Computed values

tetragonal ordered In0.5Al0.5P (P-4m2) by PBE → cell volume per atom 23 A^3/atom
tetragonal BiTiSr2O6 (P4/mmm) by PBE → cell volume per atom 15 A^3/atom
orthorhombic ordered SnS1.5Se0.5 (Pmc21), +2.4% [010] uniaxial strain by PBE+D3(BJ) → cell volume per atom 24 A^3/atom
double perovskite MoFeBa2O6 (Fm-3m), external pressure of 4 GPa by SevenNet-0 (machine-learned potential) → cell volume per atom 14 A^3/atom; vs measured: MoFeBa2O6 (Fm-3m) at ambient pressure: volume = 13.13 Å³/atom (diffraction)
InGa3N4 (P-4m2), -1.2% biaxial strain in the (001) plane by SevenNet-l3i5 (machine-learned potential) → cell volume per atom 13 A^3/atom
orthorhombic ordered Sn0.125Si0.875 (Pmm2) by LDA → cell volume per atom 21 A^3/atom
perovskite-type Mn4C, biaxially strained by -3% in the (111) plane by optB86b-vdW (remark: doubtful) → cell volume per atom 10 A^3/atom
monoclinic MoWS3Se (Pm) by GFN1-xTB (tight binding) → cell volume per atom 18 A^3/atom
tetragonal TiHf3CN3 (P4mm), biaxially strained by +1% in the (110) plane by r2SCAN → cell volume per atom 12 A^3/atom
monoclinic NbTiGe2Si2 (C2), biaxially strained by -0.8% in the (100) plane by PBE → cell volume per atom 15 A^3/atom
SnPt3SSe7 (P3m1) by PBE+D3(BJ) → cell volume per atom 21 A^3/atom
hexagonal WO3 (P6/mmm) by r2SCAN → cell volume per atom 15 A^3/atom; vs measured: volume = 14.99 Å³/atom (diffraction)
tetragonal ordered W0.5Mo0.5O3 (P4mm), +1.6% [100] uniaxial strain by PBE → cell volume per atom 15 A^3/atom
orthorhombic Cu3Rh (Cmme) by PBEsol → cell volume per atom 12 A^3/atom
monoclinic CuCo (C2/m) by MEAM (force field) → cell volume per atom 12 A^3/atom
rock-salt BeTe by PET-MAD-S 1.6 (machine-learned potential) → cell volume per atom 19 A^3/atom
monoclinic AlGa2InSb2As2 (Cm), external pressure of 2 GPa by PBE → cell volume per atom 27 A^3/atom
orthorhombic Na3InSe2 (Pmmm) by LDA (remark: doubtful: the k-mesh, or the interpolation on it, may be too coarse) → cell volume per atom 29 A^3/atom
orthorhombic CaCsI2Br (Pmmm), biaxially strained by -2% in the (001) plane by PBEsol → cell volume per atom 40 A^3/atom
monoclinic Ga3As2Sb (Cm), +0.8% [001] uniaxial strain by PET-OMat-S (machine-learned potential) → cell volume per atom 26 A^3/atom
rock-salt GaAs (Fm-3m) by MACE-MPA-0 (machine-learned potential) → cell volume per atom 19 A^3/atom; vs measured: GaAs (F-43m): volume = 22.59 Å³/atom (diffraction)
monoclinic ordered CoGe0.5Si0.5 (P21), -1% [100] uniaxial strain by CHGNet 0.3.0+D3(BJ) (machine-learned potential) → cell volume per atom 11 A^3/atom
tetragonal InSc4YN6 (P4mm) by PET-OMat-S (machine-learned potential) → cell volume per atom 12 A^3/atom
tetragonal CoZrAs (P-42m) by SevenNet-0 (machine-learned potential) → cell volume per atom 17 A^3/atom
orthorhombic SnHfS4 (Cmmm) by PBE → cell volume per atom 23 A^3/atom
cubic AlPtZrHf (F-43m) by PET-OMat-S (machine-learned potential) → cell volume per atom 18 A^3/atom
orthorhombic FeSrBaF6 (Aea2) by PBE+U → cell volume per atom 17 A^3/atom
ZnSiN2 (R3m), +1.6% biaxial strain in the (0001) plane by PBE+D3(BJ) → cell volume per atom 11 A^3/atom
orthorhombic SnCuAg2 (Pmm2) by PET-MAD-S 1.6 (machine-learned potential) → cell volume per atom 17 A^3/atom
tetragonal SnBaO2Te (P4/mmm) by MACE-MPA-0 (machine-learned potential) → cell volume per atom 24 A^3/atom
Mg2NiCd2Zn (F222), -1% uniaxial strain along [100] by PBEsol → cell volume per atom 17 A^3/atom
hexagonal AlNb (P-6m2) by PBE → cell volume per atom 17 A^3/atom